Simulation summary

Formula & Symmetry & System & Method & Remark & Result & expt. \\
\hline
AlPN$_2$ & P3m1 & on the lattice of AlBN2 & PBE+D3(BJ) & - & ⟨d$_{NN}$⟩ 1.765 angstrom; average distance from the P site to its 3 nearest neighbors 1.830 angstrom & - \\
In$_2$PSb & R3m & - & PBEsol & - & formation energy per atom -0.08 eV atom⁻¹ & - \\
InAl$_2$P$_2$Sb & P3m1 & - & r2SCAN+D3(BJ)-ATM & - & S-wave velocity of the polycrystalline material 3.081 km s⁻¹; Debye temperature from elastic wave velocities 350.5 K & - \\
NaNbSe2 & P63/mmc & - & PBEsol & - & volume 20.0 Å³/atom & volume = 20.10 Å³/atom (diffraction) \\
ZnSn$_3$O$_4$ & P4mm & - & rev-vdW-DF2 & - & effective mass of electrons 0.57 m₀ & - \\
rock salt tantalum(III) nitride & - & - & LDA & without LO-TO splitting & maximum zone-center phonon frequency (no LO-TO splitting) 420 cm⁻¹ & - \\
Ta$_4$NbWCN$_5$ & Pm & +2.25% uniaxial strain along [010] & BLYP & - & near-Fermi-level density of states (DOS, window half-width ≈ 0.4 eV) 0.162 states/eV per atom & - \\
KAlZr$_2$O$_6$ & Amm2 & - & r2SCAN & - & formation energy per atom -3.09 eV atom⁻¹ & - \\